DFT results

Within DFT-r2SCAN, BaWSe4 (space group I41/amd) (-2% biaxial strain in the (001) plane) is found to have an out-of-plane strain normal to (001) of 0.923 %.
Hf3TaN (space group #221) was studied in SCAN, where its N(E) within ~0.2 eV of EF equals 0.538 states/eV per atom.
PtCu2Al (space group F-43m) was studied in MACE-MPA-0 (machine-learned potential), where its atomic volume equals 13.4 A^3/atom.
Hf3TaPd2Si4 (space group #8) was studied in DFT-PBEsol, where its bulk modulus K equals 184 GPa.
Within DFT-r2SCAN, wurtzite InSb (ε_[0001] = -0.75%, uniaxial) is found to have an atomic volume of 35.1 A^3/atom. In experiments on unstrained InSb (F-43m), the volume is 33.85 Å³/atom (diffraction).
MgAsSe2Br (space group #12) was studied in DFT-r2SCAN, where its average distance from the As site to its 5 nearest neighbors equals 2.733 angstrom.
Within DFT-PBEsol, V6PtMg (space group Pm-3) (remark: doubtful) is found to have an e-ph coupling constant of 1.095 and an electronic mean free path at T = 300 K of 1.036 nm.
Within DFT-HSE06, CdRuPdIn (space group #216) is found to have a N(E) within ~0.2 eV of EF of 0.353 states/eV per atom, a mean carrier speed at the Fermi energy of 6.390 10⁵ m/s, an isotropic shear modulus μ (Hill approximation) of 67.00 GPa, an aggregate Young's modulus Y (VRH) of 175.2 GPa, an elastic stiffness constant C11 of 207.7 GPa and an elastic stiffness constant C12 of 124.2 GPa.
Within DFT (LDA), Sn6PbSi3 (space group R3m) is found to have an atomic volume of 30.2 A^3/atom.
LaRh2PtB (space group #123) (in the unit cell of YRh2PtB) was studied in DFT-PBEsol, where its average nearest-neighbor distance equals 2.263 angstrom and its average distance from the La site to its 12 nearest neighbors equals 2.958 angstrom.
SrSe (space group P63/mmc) (on the lattice of SrTe) was studied in RS-DDH, where its calculated bandgap energy equals 3.18 eV. In the lab, unstrained SrSe (NaCl type, Fm-3m) shows an optical gap of 3.73 eV (300 K, absorption edge).
MnAu2Ga (space group #225) was studied in HSEsol, where its bulk modulus K equals 123 GPa.